Calculated properties

Compound; Space group; Case; Theory; Remark; Result; expt.
CoCu₃Al₈; C2; -; optB88-vdW; -; N(E) within ~0.4 eV of EF 0.389 states/eV per atom; -
VPd₃; I4/mmm; -; LAK; -; computed bandgap 0.00 eV; -
VFeN₂; P4̄m2; -3% axial strain in the [100] direction; GGA-PBEsol; -; volume 9.8 Å^3/atom; -
Hf₃Nb₃CrN₇; Cm; under biaxial strain of +0.75% in the (010) plane; SevenNet-0 (machine-learned potential); -; "elastic strain energy 1.466 meV per atom; mean in-plane stress σ∥ (positive = tensile) 2.817 GPa"; -
rhodium metal; -; -; GGA-PBE; -; "elastic stiffness coefficient c44 187.8 GPa; Voigt-Reuss-Hill Poisson ratio ν_VRH 0.249; longitudinal wave velocity of the polycrystalline aggregate 6.183 km s⁻¹; vt (polycrystal) 3.576 km s⁻¹; θD^el 489.7 K"; C44 184 GPa (fcc, 300 K), Poisson's ratio 0.26 (fcc), longitudinal speed of sound 6194 m/s (fcc), transverse speed of sound 3465 m/s (polycrystal, 293 K), Debye temperature 480 K (compiled low-temperature limit)
AgZr2; Fd-3m; -; AM05; doubtful: it includes the strain energy of another functional's geometry; heat of formation 0.04 eV per atom; -
Na₂AsF; P6̄m2; at a pressure of 5 GPa; GGA-PBEsol; -; "a 3.915 Å; c-axis length 10.64 Å; density ρ 3.292 g/cm³; mean distance to the closest neighbouring atom 2.474 Å; average first-shell bond length around the As site 2.340 Å"; -
ordered W₀.₅Mo₀.₅SSe; P6̄m2; under biaxial strain of +3% in the (0001) plane; PBE+D3(BJ); -; "a 3.310 Å; c-axis length 12.29 Å; density ρ 7.148 g/cm³; mean distance to the closest neighbouring atom 2.490 Å; minimum first-shell coordination distance d_min of W 2.541 Å; first-shell W bond distance (max.) 2.541 Å"; -
CaVAsO₆; Cm; under biaxial strain of +1% in the (001) plane; GGA-PBEsol; doubtful; CBM effective mass 4.62 m_0; -
hcp calcium; -; -; PET-MAD-S 1.6 (machine-learned potential); -; volume 43.5 Å^3/atom; Ca (Fm-3m): volume 43.63 Å³/atom (299 K, diffraction)
aluminum niobate; P4̄m2; at a pressure of 5 GPa; GGA-PBE; -; "a 3.382 Å; c-axis length 5.139 Å; density ρ 5.194 g/cm³; mean distance to the closest neighbouring atom 1.902 Å; minimum first-shell coordination distance d_min of O 1.901 Å; first-shell O bond distance (max.) 1.903 Å"; -
Zr₃Fe₄Sb₂; P6̄2m; -; GGA-PBE; -; N(E) within ~0.2 eV of EF 0.800 states/eV per atom; -